With LDA, we obtain for the (010) surface plane of orthorhombic TiO2 (space group Pnma, no. 62) (t_film = 9.2 Å) a mean nearest-neighbor separation of 1.806 angstrom, a separation of the film's two opposite outermost atomic planes of 7.977 angstrom and a min. internuclear distance of 1.766 angstrom.
With r²SCAN+D3(BJ), we obtain for NbMo3Se8 (space group Pmm2) an atomic volume of 20.8 A^3/atom.
With MACE-MPA-0 (machine-learned potential), we obtain for trigonal Ag2Cr3Se4S2Te (space group P3, no. 143) (remark: doubtful: the cell and its end members may not have kept one structure) a formation energy referenced to the P-62m phases of Ag2Cr3S6Te and Ag2Cr3Se6Te of 1.318 meV per atom.
With WC, we obtain for the (11-20) surface of 3R-CaSi2 (space group R-3m) (5.7 Å film) (remark: doubtful) a vacuum work function of 2.67 eV.
With HSE06@PBE, we obtain for the (11-20) surface plane of rhombohedral ordered Ge0.5Si0.5C (space group R3m, no. 160) (hydrogen-terminated film, 7.9 Å thick) a calculated E_g (direct) of 3.229 eV.
Experiment gives SnS2 (P-3m1) an electron affinity of 4.2 eV. With HSEsol, we obtain for a freestanding sheet of 4H-SnS2 (space group P6_3mc, no. 186) (2-layer stack) an electron affinity χ of 5.14 eV.
With PBE+D3(BJ), we obtain for a freestanding sheet of 3R-NbSe2 (4-layer stack) an energy of cleavage of 0.63 J/m^2.
Calculations on the (11-20) surface plane of rhombohedral Li3AgPCl (space group R3m, no. 160) (t_film = 3.5 Å) with PBEsol yield a surface energy σ of 0.49 J/m^2.
With PBE, we obtain for a freestanding sheet of VCrBr6 a mean nearest-neighbor separation of 2.526 angstrom, a thickness d from the bottommost to the topmost atom of 2.904 angstrom, a unit-cell edge length a of 6.493 angstrom, an average distance between Cr and its 6 nearest neighbours of 2.523 angstrom and an average distance between V and its 6 nearest neighbours of 2.547 angstrom.
With PET-OMat-S (machine-learned potential), we obtain for a neutral cadmium monovacancy in rhombohedral AuCd (space group R-3m, no. 166) (32-atom cell, Au-rich growth conditions) a defect formation enthalpy ΔH_f of 0.28 eV.
Measurements on undoped CsCdBr3 (P63/mmc) find an optical gap of 4.1 eV (experimental value quoted from earlier work). With PBEsol+D3, we obtain for an indium-for-cadmium substitution in hexagonal CsCdBr3 (on 1 of 6 sublattice sites) a calculated widest DOS gap near the Fermi level E_F of 1.749 eV and a calculated E_gap (HOMO-LUMO) of 0.170 eV.
With PBEsol, we obtain for a nickel-for-cobalt substitution (site 1 of 2) in hexagonal LiCo2 (space group P6_3/mmc, no. 194) (4.17% Ni-doped) a unit-cell edge length a of 4.658 angstrom, a lattice constant c of 7.582 angstrom, a mean dopant-site bond length (CN = 6) of 2.359 angstrom and a relative change in volume per atom of -0.018 %.
With PET-OMAD-S (machine-learned potential), we obtain for orthorhombic ScZrGa2Ge2 (space group Amm2, no. 38) a lowest Γ-point phonon frequency excluding acoustic modes (imaginary reported as negative) of 103.3 cm⁻¹.
With r²SCAN, we obtain for a neutral tin antisite on the germanium site in rhombohedral ordered Sn0.25Ge0.125Si0.625 (space group R3m, no. 160) (calculated in a cell of 32 atoms) a N(E) within ~0.4 eV of E_F of 0.041 states/eV per atom.
Calculations on cubic Yb4SO3 (space group Pm-3m, no. 221) with MACE-MPA-0 (machine-learned potential) yield a Voigt–Reuss–Hill shear modulus of 47.05 GPa, a VRH-averaged elastic modulus E of 122.3 GPa, a highest Γ-point phonon frequency of the simulation cell of 348.4 cm⁻¹, a formation energy referenced to the Fm-3m phases of YbO and YbS of 304.1 meV per atom, an isotropic Poisson ratio (VRH) of 0.300 and a longitudinal acoustic velocity (polycrystalline average) of 4.026 km s⁻¹.
Calculations on a freestanding sheet of monoclinic WMoS2Se2 (space group Pm, no. 6) (1 layer thick) with PET-OMat-S+D3(BJ) (machine-learned potential) yield a formation energy per atom of -0.69 eV/atom.